DFT results

trigonal MoSeTe in #156, P3m1 ordered phase, 14% dissimilar pairs | LDA | formation energy: -0.41 eV/atom
hexagonal ordered Li₃P₀.₅As₀.₅ in #187, (101̄0) biaxial strain, ε_∥ = +4.5%, ε_⊥ = 0 | PBEsol | hole mass (harmonic mean over directions): 0.436 m_e
hexagonal zirconium(III) nitride in #194 | MACE-MPA-0 (machine-learned potential) | volume: 12.6 Å³/atom; vs experiment: ZrN (Fm-3m): volume = 11.99 Å³/atom (diffraction)
monoclinic Al₂B₃N₂P₃ in #8 | MACE-MPA-0 (machine-learned potential) | formation energy: -0.37 eV/atom
BiTiO3 in R3m | LDA | formation energy: -2.45 eV/atom
tetragonal aluminium antimonide in #119 | r2SCAN | density: 5.309 g/cm³ | mean distance to the nearest neighbour: 2.826 Å | lattice constant a: 5.426 Å | lattice constant c: 3.160 Å | shortest distance from Al to another atom: 2.826 Å; vs experiment: AlSb (F-43m): density = 4.26 g/cm³ (300 K)
Zn2SSe in R3m | HSE06@PBE | calculated band gap: 2.36 eV
monoclinic AsNiO₄Tl in #15 | r2SCAN | largest spin moment on one atom: 1.680 μB